Computed values

* YbOBr in P4/nmm: DFT (PBE) density 6.60 g/cm³, formation energy with respect to competing phases 9 meV atom⁻¹, E_coh 4.45 eV per atom, density of states at the Fermi energy 1.57 per eV per atom [lab value: density = 7.504 g/cm³]
* HgAuI3 (mercury gold iodide) in Cc: r2SCAN+rVV10 bulk elastic modulus 12 GPa
* KNaTe5 (potassium sodium telluride) in Cmcm: r2SCAN+rVV10 magnetic moment per atom 0.00 μB/atom
* CsNaMn2As2 in P4/nmm: r2SCAN+rVV10 average volume per atom 24.7 Å^3/atom
* Rb2BaCaBr6 (rubidium barium calcium bromide) in P2_1/c: r2SCAN+rVV10 formation energy -2.23 eV per atom
* NiMo2O6 (nickel molybdenum oxide) in Pbcn: r2SCAN+U average volume per atom 10.9 Å^3/atom
* ZnNiF4 (zinc nickel fluoride) in Cmmm: DFT (r2SCAN) bulk elastic modulus 122 GPa
* NiBO3 in C2/c: r2SCAN+rVV10 (remark: the magnetic order is undecided) largest atomic magnetic moment 1.08 μB, μ_0M 0.30 T, magnitude of the spin polarization at the Fermi level 100 %, energy change from FM to the most stable non-FM ordering 1 meV per magnetic atom
* MnN in F-43m: DFT (r2SCAN) largest atomic magnetic moment 2.84 μB, μ_0M 0.00 T, magnitude of the spin polarization at the Fermi level 0.0 %, energy change from FM to the most stable non-FM ordering -151.4 meV per magnetic atom [lab value: MnN (theta-MnN, tetragonally distorted NaCl type, I4/mmm): ordered moment = 3.3 μB (for Mn, 300 K, neutron powder diffraction)]
* NaAgWO4 (sodium silver tungsten oxide) in P4_122: hybrid DFT (HSE06) calculated band gap 4.09 eV
* UOs3Si2 (uranium osmium silicide) in P6/mmm: DFT (r2SCAN) (remark: the magnetic order is undecided) magnetic moment per atom 0.28 μB/atom
* RaCaSn in P4/nmm: DFT (r2SCAN) formation energy -0.75 eV per atom
* YNi5 in P6/mmm: DFT (r2SCAN) largest atomic magnetic moment 0.50 μB, μ_0M 0.27 T, magnitude of the spin polarization at the Fermi level 52 %, energy change from FM to the most stable non-FM ordering 26 meV per magnetic atom
* ZnBrCl in Pmm2: r2SCAN+rVV10 formation energy -1.21 eV per atom
* intermetallic YOs2 in Fd-3m: DFT (PBE) magnetic moment per atom 0.00 μB/atom
* NaFeCr2O8 (sodium iron chromium oxide) in C2/m: DFT (r2SCAN) formation energy -1.85 eV per atom
* C3PO2 in P1: r2SCAN+rVV10 density 2.37 g/cm³, E_coh 6.33 eV per atom, density of states at the Fermi energy 0.001 per eV per atom
* Na2O (sodium oxide) in P4/nmm, spin polarisation off: DFT (r2SCAN) average volume per atom 13.6 Å^3/atom [lab value: Na2O (Fm-3m): volume = 14.25 Å³/atom (diffraction)]
* LuOCl in R-3m: hybrid DFT (HSE06) calculated smallest valence-to-conduction band separation at the same k-point 6.29 eV
* Cu3InI6 (copper indium iodide) in P-31m: r2SCAN+rVV10 average volume per atom 31.9 Å^3/atom
* HfCoAs (hafnium cobalt arsenide) in Pnma, spin polarisation off: DFT (PBE) formation energy -0.79 eV per atom
* CsZnAs (cesium zinc arsenide) in P6_3/mmc: DFT (PBE) density 4.75 g/cm³, formation energy with respect to competing phases -62 meV atom⁻¹, E_coh 2.03 eV per atom
* RbTaO2F2 in P4/mmm: r2SCAN+rVV10 bulk elastic modulus 98 GPa
* tetragonal MnV2O4 in I4_1/amd: DFT (r2SCAN) average volume per atom 10.8 Å^3/atom [lab value: MnV2O4 (Fd-3m): volume = 11.04 Å³/atom (diffraction)]
* Cs2TcBr6 (cesium technetium bromide) in Fm-3m: DFT (r2SCAN) average volume per atom 35.4 Å^3/atom
* Li5CuO2(O2)2 in C2/m: DFT (PBE) average volume per atom 8.9 Å^3/atom
* Zr5Si3B in P6_3/mcm: DFT (r2SCAN) density 5.80 g/cm³, formation energy with respect to competing phases 79 meV atom⁻¹, E_coh 6.28 eV per atom, density of states at the Fermi energy 0.61 per eV per atom
* RbAlSi (rubidium aluminum silicide) in P6_3/mmc: r2SCAN+rVV10 bulk elastic modulus 36 GPa
* Rb3Cu2Ge2Cl13 in Cm: r2SCAN+rVV10 density 3.32 g/cm³, formation energy with respect to competing phases 40 meV atom⁻¹, E_coh 3.18 eV per atom
* BaAl2S4 in I-4: hybrid DFT (HSE06) average volume per atom 26.5 Å^3/atom
* Hg4CdS5 in C2: DD-RSH-CAM with spin-orbit coupling calculated bandgap difference (lowest direct − fundamental, DD-RSH-CAM) 0.00 eV
* La2YbO4 (lanthanum ytterbium oxide) in R-3m: DFT (PBE) average volume per atom 16.3 Å^3/atom